{"compound": "(010) SrMg3SnN4 surface", "space_group": "Cm", "system": "6.9 Å thick", "method": "r²SCAN", "calculated lowest direct bandgap [eV]": 0.498}
{"compound": "SrCO3", "space_group": "Ama2", "method": "HSE06", "calculated lowest direct bandgap [eV]": 6.597}
{"compound": "(10-11) Rb2Sb2Al2O7 surface", "space_group": "P-3m1", "system": "12.7 Å thick", "method": "HSEsol", "calculated lowest direct bandgap [eV]": 3.195}
{"compound": "(11-20) Al2PSb surface", "space_group": "R3m", "system": "4.1 Å thick", "method": "HSEsol", "calculated lowest direct bandgap [eV]": 2.437}
{"compound": "(101) SrGaAlSe4 surface", "space_group": "P4/nbm", "system": "12.0 Å thick", "method": "r2SCAN+rVV10", "calculated lowest direct bandgap [eV]": 2.321}
{"compound": "(001) monoclinic sodium metathioantimonite surface", "system": "5.7 Å thick", "method": "HSE06", "calculated lowest direct bandgap [eV]": 1.860, "experimental value": "NaSbS2 (alloy, Fm-3m): smallest direct gap = 2.0 eV (film, optical absorption)"}
{"compound": "Pb2CdSn2S5", "space_group": "R-3m", "method": "LDA", "calculated lowest direct bandgap [eV]": 0.184}
{"compound": "Mg4SeTe3", "space_group": "R3m", "method": "MS0", "calculated lowest direct bandgap [eV]": 2.795}
{"compound": "SrZnBiH", "space_group": "P3m1", "method": "HSE12", "calculated lowest direct bandgap [eV]": 1.333}
{"compound": "(110) MgZn2Te3 surface", "space_group": "C222_1", "system": "11.8 Å thick", "method": "HSE06", "calculated lowest direct bandgap [eV]": 2.811}
{"compound": "SrCaSn", "space_group": "F-43m", "system": "(110) surface, 10.9 Å film", "method": "HSEsol", "calculated lowest direct bandgap [eV]": 0.992}
{"compound": "CsCu5Se3", "space_group": "Pmma", "method": "HSE06", "calculated lowest direct bandgap [eV]": 1.081, "experimental value": "band gap = 1.4 eV (optical absorption)"}
{"compound": "Cd5SSe2Te2", "space_group": "Cm", "system": "(010) surface, 6.6 Å film", "method": "HISS", "calculated lowest direct bandgap [eV]": 2.603}
{"compound": "(110) La3AuS6 surface", "space_group": "P-1", "system": "14.2 Å thick", "method": "PBEsol+D3", "calculated lowest direct bandgap [eV]": 0.609}
{"compound": "RbLi2AcBi2", "space_group": "P-3m1", "system": "(11-20) surface, 9.8 Å film", "method": "HSE03", "calculated lowest direct bandgap [eV]": 0.924}
{"compound": "(100) In2Ga3As3Sb2 surface", "space_group": "Imm2", "system": "6.3 Å thick", "method": "r²SCAN", "calculated lowest direct bandgap [eV]": 0.649}
{"compound": "In2Al2P3As", "space_group": "P3m1", "method": "PBEsol", "calculated lowest direct bandgap [eV]": 1.315}
{"compound": "(110) Hg2SeTe surface", "space_group": "I-42d", "system": "9.0 Å thick", "method": "HSE06", "calculated lowest direct bandgap [eV]": 1.317}
{"compound": "Ra2GeO4", "space_group": "I4/mmm", "method": "HSE06", "calculated lowest direct bandgap [eV]": 4.147}
{"compound": "(010) BiInSe3 surface", "space_group": "Pnma", "system": "6.1 Å thick", "method": "HSE12s", "remark": "doubtful: the step to a band edge, which was taken from another method's bands, may not hold here", "calculated lowest direct bandgap [eV]": 2.227}
{"compound": "(010) scandium sesquitelluride surface", "space_group": "P2_1/m", "system": "8.1 Å thick", "method": "HSE12s", "calculated lowest direct bandgap [eV]": 1.733}
{"compound": "(100) In2PSb surface", "space_group": "Ima2", "system": "10.9 Å thick", "method": "HISS+SOC", "calculated lowest direct bandgap [eV]": 1.286}
{"compound": "LiSrBi", "space_group": "Pnma", "method": "WC", "calculated lowest direct bandgap [eV]": 0.590}
{"compound": "(001) dilithium oxide surface", "space_group": "P4_2/mnm", "system": "4.6 Å thick", "method": "GW (G0W0 from r2SCAN)", "calculated lowest direct bandgap [eV]": 5.546}
{"compound": "Cd4HgS2Se3", "space_group": "R3m", "method": "HSE12", "calculated lowest direct bandgap [eV]": 1.272}
{"compound": "double perovskite Ba2CdTeO6", "method": "HSE06", "calculated lowest direct bandgap [eV]": 2.964, "experimental value": "Ba2CdTeO6 (I4/m): band gap = 3.3 eV (powder, diffuse reflectance)"}
{"compound": "HfSn2S4Se2", "space_group": "C2/m", "system": "free-standing 2D crystal, layer number N = 1", "method": "HSE12s", "calculated lowest direct bandgap [eV]": 1.710, "direction-averaged hole mass m_h (harmonic mean) [m₀]": 0.254}
{"compound": "(110) Zn2OS surface", "space_group": "I-42d", "system": "3.5 Å thick", "method": "HSE12", "calculated lowest direct bandgap [eV]": 4.426}
{"compound": "CaTlTeI", "space_group": "R3m", "method": "HISS", "calculated lowest direct bandgap [eV]": 3.206, "direction-averaged hole mass m_h (harmonic mean) [m₀]": 0.439}
{"compound": "K2Ag2GeSe4", "space_group": "Fddd", "system": "(001) surface, 10.7 Å film", "method": "MS0", "calculated lowest direct bandgap [eV]": 2.029}
{"compound": "In2Ga2As3Sb", "space_group": "Cm", "system": "(010) surface, 6.3 Å film", "method": "PBEsol", "calculated lowest direct bandgap [eV]": 0.486}
{"compound": "(010) Al2B2N3As surface", "space_group": "Cm", "system": "5.3 Å thick", "method": "HSE06", "calculated lowest direct bandgap [eV]": 2.724}